First-principles data

| compound | space group | system | method | remark | result | measured |
|---|---|---|---|---|---|---|
| ordered HgSe0.5Te0.5 | P3m1, #156 | +3% uniaxial deformation along [11-20] | rev-vdW-DF2 | - | lowest optical phonon frequency at Γ (imaginary shown as negative) 17.31 cm⁻¹ | - |
| ordered Mg0.5Cd0.5F2 | Cmmm, #65 | (010) in-plane biaxial strain of -1.5% | DFT (PBEsol) | - | lattice parameter a 6.851 Å; b-axis lattice constant 7.007 Å; cell parameter along the c axis 3.193 Å; calculated density 4.609 g cm⁻³; mean nearest-neighbor separation 2.013 Å; shortest bond length from Mg to its first coordination sphere 1.940 Å | - |
| GaB5N3P3 | P-6m2, #187 | - | HSE06@PBE | - | calculated E_gap 0.96 eV | - |
| CrCaLiF6 | P-31c, #163 | under +6.75% shear between [1-100] and [0001] | DFT (PBEsol) | - | largest local spin magnetic moment μ_spin 2.346 Bohr magnetons; energy relative to the unstrained structure 7.897 meV/atom; shear stress 3.063 GPa | - |
| NiNbSi2 | Pmm2, #25 | - | DFT (PBE) | doubtful: it includes the strain energy of another functional's geometry | heat of formation -0.31 eV per atom | - |
| MoWSe2Te2 | P-6m2, #187 | +1.5% uniaxial deformation along [1-100] | rVV10 | without LO-TO splitting | highest optical phonon frequency at Γ 277 cm⁻¹ | - |
| hexagonal magnesium diboride | - | - | SevenNet-0 (machine-learned potential) | - | volume 9.6 Å³/atom | volume 9.68 Å³/atom (diffraction) |
| PdTe2 | - | sheet, -2% biaxial strain in its plane | r2SCAN meta-GGA | - | electron effective mass 0.99 m_e | - |